{"compound": "tetrataenite (NiFe)", "system": "Ir_Fe defect, on 1 of 16 sublattice sites", "method": "DFT (PBEsol)", "lattice constant a [Å]": 2.473, "lattice constant c [Å]": 3.557, "average distance from the impurity site to the 12 nearest atoms [Å]": 2.512, "lattice volume change on a per-atom basis [%]": 1.103}
{"compound": "Yb2AgAuIn4", "space_group": "Amm2", "method": "r2SCAN meta-GGA", "remark": "doubtful: two programs disagree under PBEsol", "lattice constant a [Å]": 7.512, "lattice constant c [Å]": 10.81}
{"compound": "B20 PtAl", "space_group": "P213", "system": "Ni substituting for Pt, 1 in 32", "method": "r2SCAN meta-GGA", "lattice constant a [Å]": 4.871, "average distance from the impurity site to the 7 nearest atoms [Å]": 2.571, "lattice volume change on a per-atom basis [%]": -0.455}
{"compound": "Sc₂ZrIr₉", "space_group": "P4/mmm", "method": "r2SCAN meta-GGA", "lattice constant a [Å]": 3.933, "lattice constant c [Å]": 11.78}
{"compound": "SrBiO3", "space_group": "C2/c", "system": "Te substituting for Bi (site 2 of 2), 1 in 8", "method": "r2SCAN meta-GGA", "lattice constant a [Å]": 10.48, "unit-cell edge length b [Å]": 6.049, "lattice constant c [Å]": 10.48, "average distance from the impurity site to the 6 nearest atoms [Å]": 1.948, "lattice volume change on a per-atom basis [%]": 0.339}
{"compound": "Al₃AsSb₂", "space_group": "I4̄m2", "system": "Te_As defect, on 1 of 9 sublattice sites", "method": "r2SCAN meta-GGA", "lattice constant a [Å]": 4.272, "lattice constant c [Å]": 18.03, "average distance from the impurity site to the 4 nearest atoms [Å]": 2.759, "lattice volume change on a per-atom basis [%]": 0.990}
{"compound": "Ag2HgGeSe2Te2", "space_group": "Fmm2", "method": "r2SCAN meta-GGA", "lattice constant a [Å]": 8.627, "unit-cell edge length b [Å]": 8.865, "lattice constant c [Å]": 12.32, "ρ_calc [g cm⁻³]": 6.360, "average nearest-neighbor distance ⟨d_NN⟩ [Å]": 2.563, "minimum nearest-neighbour distance [Å]": 2.402}
{"compound": "Ti₂Si₃C₅", "space_group": "I4̄m2", "system": "Ta_Ti defect, on 1 of 10 sublattice sites", "method": "r2SCAN meta-GGA", "lattice constant a [Å]": 3.165, "lattice constant c [Å]": 22.88, "average distance from the impurity site to the 4 nearest atoms [Å]": 2.032, "lattice volume change on a per-atom basis [%]": 0.399}
{"compound": "ordered Ba₀.₅Ca₀.₅S", "space_group": "P6₃/mmc", "system": "Y_Ca defect, on 1 of 8 sublattice sites", "method": "r2SCAN meta-GGA", "lattice constant a [Å]": 4.198, "lattice constant c [Å]": 14.30, "average distance from the impurity site to the 6 nearest atoms [Å]": 2.814, "lattice volume change on a per-atom basis [%]": -0.907}
{"compound": "RhNiCu₂", "space_group": "I4̄m2", "system": "Pt_Rh defect, on 1 of 8 sublattice sites", "method": "r2SCAN meta-GGA", "lattice constant a [Å]": 3.669, "lattice constant c [Å]": 7.123, "average distance from the impurity site to the 12 nearest atoms [Å]": 2.584, "lattice volume change on a per-atom basis [%]": 0.438}
{"compound": "Ga₄AlAs₃Sb₂", "space_group": "Cm", "method": "r2SCAN meta-GGA", "lattice constant a [Å]": 7.180, "unit-cell edge length b [Å]": 4.146, "lattice constant c [Å]": 17.08}
{"compound": "Ru3Rh3Co", "space_group": "R3m", "system": "Cu substituting for Ru (site 3 of 3), 16.7% Cu", "method": "DFT (PBEsol)", "lattice constant a [Å]": 2.651, "lattice constant c [Å]": 44.85, "average distance from the impurity site to the 12 nearest atoms [Å]": 2.638, "lattice volume change on a per-atom basis [%]": -0.766}
{"compound": "Ag₃CuIn₃", "space_group": "P6₃/mmc", "method": "r2SCAN meta-GGA", "lattice constant a [Å]": 8.414, "lattice constant c [Å]": 4.503, "ρ_calc [g cm⁻³]": 8.800, "average nearest-neighbor distance ⟨d_NN⟩ [Å]": 2.725, "minimum nearest-neighbour distance [Å]": 2.692}
{"compound": "thiospinel FeRh₂S₄", "method": "r2SCAN meta-GGA", "lattice constant a [Å]": 9.601, "ρ_calc [g cm⁻³]": 5.853, "average nearest-neighbor distance ⟨d_NN⟩ [Å]": 2.185, "average nearest-neighbor distance around Fe (CN = 4) [Å]": 2.106, "experiment": "a = 9.902 Å (experimental value quoted from ICSD 174045)"}
{"compound": "MgCu2SiS4", "space_group": "Pmn21", "system": "Te substituting for S (site 2 of 3), 1 in 16", "method": "HSE06 hybrid DFT", "lattice constant a [Å]": 7.637, "unit-cell edge length b [Å]": 6.494, "lattice constant c [Å]": 6.272, "average distance from the impurity site to the 4 nearest atoms [Å]": 2.564, "lattice volume change on a per-atom basis [%]": 2.470}
{"compound": "Y₈CSe₃S₄", "space_group": "R3̄m", "method": "r2SCAN meta-GGA", "lattice constant a [Å]": 7.932, "lattice constant c [Å]": 19.17}
{"compound": "Ta₂ReS₅Se", "space_group": "Cm", "method": "r²SCAN+D3(BJ)", "lattice constant a [Å]": 5.666, "unit-cell edge length b [Å]": 9.772, "lattice constant c [Å]": 6.432}
{"compound": "cubic tungstic oxide", "system": "Cu_W defect, 6.25% Cu doping", "method": "r2SCAN meta-GGA", "lattice constant a [Å]": 3.799, "average distance from the impurity site to the 6 nearest atoms [Å]": 1.905, "lattice volume change on a per-atom basis [%]": 0.176}
{"compound": "La₂Pt₂In", "space_group": "P4/mbm", "system": "Pb_In defect, on 1 of 6 sublattice sites", "method": "r2SCAN meta-GGA", "lattice constant a [Å]": 7.969, "lattice constant c [Å]": 3.914, "average distance from the impurity site to the 4 nearest atoms [Å]": 3.211, "lattice volume change on a per-atom basis [%]": 0.347}
{"compound": "MgCd2S2Te", "space_group": "Cm", "method": "r2SCAN meta-GGA", "lattice constant a [Å]": 7.408, "unit-cell edge length b [Å]": 12.78, "lattice constant c [Å]": 4.290, "ρ_calc [g cm⁻³]": 4.424, "average nearest-neighbor distance ⟨d_NN⟩ [Å]": 2.533, "average nearest-neighbor distance around Te (CN = 4) [Å]": 2.786}
{"compound": "InGaB₂As₄", "space_group": "P1", "method": "r2SCAN meta-GGA", "lattice constant a [Å]": 3.716, "unit-cell edge length b [Å]": 6.451, "lattice constant c [Å]": 6.689}
{"compound": "Sc₅Ru₄Ga", "space_group": "P4/mmm", "system": "Zn_Ga defect, on 1 of 4 sublattice sites", "method": "r2SCAN meta-GGA", "lattice constant a [Å]": 3.232, "lattice constant c [Å]": 16.10, "average distance from the impurity site to the 14 nearest atoms [Å]": 3.049, "lattice volume change on a per-atom basis [%]": 0.026}
{"compound": "Heusler MnCo₂Si", "space_group": "Fm3̄m", "system": "Nb_Si defect, on 1 of 8 sublattice sites", "method": "r2SCAN meta-GGA", "lattice constant a [Å]": 5.637, "average distance from the impurity site to the 8 nearest atoms [Å]": 2.484, "lattice volume change on a per-atom basis [%]": 2.851}
{"compound": "Ba₂SnTiO₆", "space_group": "Fm3̄m", "system": "Ga_Ti defect, on 1 of 4 sublattice sites", "method": "r2SCAN meta-GGA", "lattice constant a [Å]": 8.139, "average distance from the impurity site to the 6 nearest atoms [Å]": 2.016, "lattice volume change on a per-atom basis [%]": 0.284}